| crystal | space group | system | method | remark | volume [Å³ per atom] | measured |
|---|---|---|---|---|---|---|
| cubic ZrO2 | Fm-3m | at 4 GPa | DFT-PBEsol | - | 10.7 | ZrO2 (Fm-3m) at ambient pressure: volume = 11.34 Å³/atom (diffraction) |
| Mg2Cd3ZnTe6 | C222 | -0.5% uniaxial strain along [100] | DFT-PBE | - | 34.4 | - |
| trigonal CdAl₂HfO₆ | #164 | biaxial ε∥ = +3%, (0001) plane | DFT-PBE | - | 11.9 | - |
| trigonal Zn₆SSe₄Te | #156 | - | DFT-PBE | - | 24.0 | - |
| orthorhombic CuCl₂ | #58 | biaxial ε∥ = -1%, (010) plane | DFT (LDA) | doubtful | 19.4 | unstrained CuCl2 (C2/m): volume = 21.92 Å³/atom (diffraction) |
| trigonal Ti₃Cr₃C₂N₄ | #156 | - | MACE-MPA-0 (machine-learned potential) | - | 8.9 | - |
| rhombohedral GaAlSb₂ | #160 | biaxial ε∥ = -1%, (0001) plane | DFT (LDA) | - | 27.7 | - |
| Li4TeSeO8 | Amm2 | +1.5% biaxial strain in the (001) plane | DFT-PBEsol | - | 11.6 | - |
| tetragonal LiInO₂ | - | - | PET-MAD-S 1.6 (machine-learned potential) | - | 10.9 | - |
| KCuVN2 | P-4m2 | - | DFT-PBEsol | - | 15.0 | - |
| cubic VN | #225 | at p = 9 GPa | GFN1-xTB (tight binding) | - | 7.9 | VN (Fm-3m) at ambient pressure: volume = 8.77 Å³/atom (diffraction) |
| trigonal TiMo₂NbS₈ | #156 | biaxial ε∥ = -1%, (0001) plane | PBE+D3(BJ) | - | 17.5 | - |